Computed values

- Sr3AsBr3 [Pm-3m], in the unit cell of Sr3SbBr3: HSE06 (remark: without LO-TO splitting) highest optical phonon frequency at Γ 123 cm⁻¹
- GaAl2N3 [I-4m2], uniaxial strain ∥ [100]: +2.4%: r2SCAN (remark: without LO-TO splitting) highest optical phonon frequency at Γ 771 cm⁻¹
- Ag2HgSiS3Se [Cm]: SevenNet-0 (machine-learned potential) (remark: without LO-TO splitting) highest optical phonon frequency at Γ 442 cm⁻¹
- CeFeGe3 [I4mm], uniaxial strain ∥ [001]: +2%: CHGNet 0.3.0 (machine-learned potential) (remark: without LO-TO splitting) highest optical phonon frequency at Γ 234 cm⁻¹
- TiAs2O6F2 [P-3]: r²SCAN+D3(BJ) (remark: without LO-TO splitting) highest optical phonon frequency at Γ 965 cm⁻¹
- TiCo3B [Pm-3m], in the unit cell of ZrCo3B: r2SCAN (remark: doubtful; without LO-TO splitting) highest optical phonon frequency at Γ 701 cm⁻¹
- Hf2S [P63/mmc], +2.4% biaxial strain in the (10-10) plane, other dimensions held: PBEsol (remark: without LO-TO splitting) highest optical phonon frequency at Γ 292 cm⁻¹
- Ti3VAl2N2 [P3m1]: PET-MAD-S 1.6 (machine-learned potential) (remark: without LO-TO splitting) highest optical phonon frequency at Γ 594 cm⁻¹
- anticotunnite lithium oxide, (001) in-plane biaxial strain of +2.4%, no out-of-plane cell relaxation: r2SCAN (remark: without LO-TO splitting) highest optical phonon frequency at Γ 665 cm⁻¹; vs expt.: unstrained Li2O (antifluorite, Fm-3m): highest zone-centre phonon 520 cm⁻¹ (powder, Raman spectroscopy)
- CsCl-type RhIn [Pm-3m], +1.6% biaxial strain in the (110) plane: LDA (remark: without LO-TO splitting) highest optical phonon frequency at Γ 193 cm⁻¹
- Ga4P2AsSb [P3m1], uniaxial strain ∥ [1-100]: +2%: GFN1-xTB (tight binding) (remark: without LO-TO splitting) highest optical phonon frequency at Γ 329 cm⁻¹
- Cu2CdGeS2Se2 [Fmm2], (001) plane strained biaxially by -1.2%: HSE06 (remark: without LO-TO splitting) highest optical phonon frequency at Γ 364 cm⁻¹
- MoB3 [R-3m], +2.4% biaxial strain in the (0001) plane: CHGNet 0.3.0 (machine-learned potential) (remark: without LO-TO splitting) highest optical phonon frequency at Γ 682 cm⁻¹
- Mg2CdZn3Se6 [P3m1]: MACE-MPA-0+D3(BJ) (machine-learned potential) (remark: without LO-TO splitting) highest optical phonon frequency at Γ 318 cm⁻¹
- Hf3Rh2Cu [P4/mmm], on the lattice of Hf3Co2Cu: PBEsol (remark: without LO-TO splitting) highest optical phonon frequency at Γ 182 cm⁻¹
- YTlSe2 [P63/mmc], (0001) plane strained biaxially by +1%: PBEsol (remark: without LO-TO splitting) highest optical phonon frequency at Γ 220 cm⁻¹
- TiV2MoO6 [R3]: r2SCAN (remark: doubtful; without LO-TO splitting) highest optical phonon frequency at Γ 619 cm⁻¹
- Ba4Zr3PbO12 [Im-3m], uniaxial strain ∥ [111]: +1.6%: SevenNet-l3i5 (machine-learned potential) (remark: without LO-TO splitting) highest optical phonon frequency at Γ 726 cm⁻¹
- HfTa3Ga4Sb4 [I4mm]: PBEsol (remark: without LO-TO splitting) highest optical phonon frequency at Γ 234 cm⁻¹
- SrAu2SiSSe3 [P1]: PBEsol (remark: without LO-TO splitting) highest optical phonon frequency at Γ 478 cm⁻¹
- AgIn2AsS2 [I-4m2], pressurized to 2 GPa: PBEsol (remark: without LO-TO splitting) highest optical phonon frequency at Γ 302 cm⁻¹
- V6RuPd [Pm-3]: SevenNet-0 (machine-learned potential) (remark: without LO-TO splitting) highest optical phonon frequency at Γ 252 cm⁻¹
- CsLiZrF6 [P312]: r2SCAN (remark: without LO-TO splitting) highest optical phonon frequency at Γ 576 cm⁻¹
- TiNb2 [Cmmm]: PBEsol (remark: without LO-TO splitting) highest optical phonon frequency at Γ 230 cm⁻¹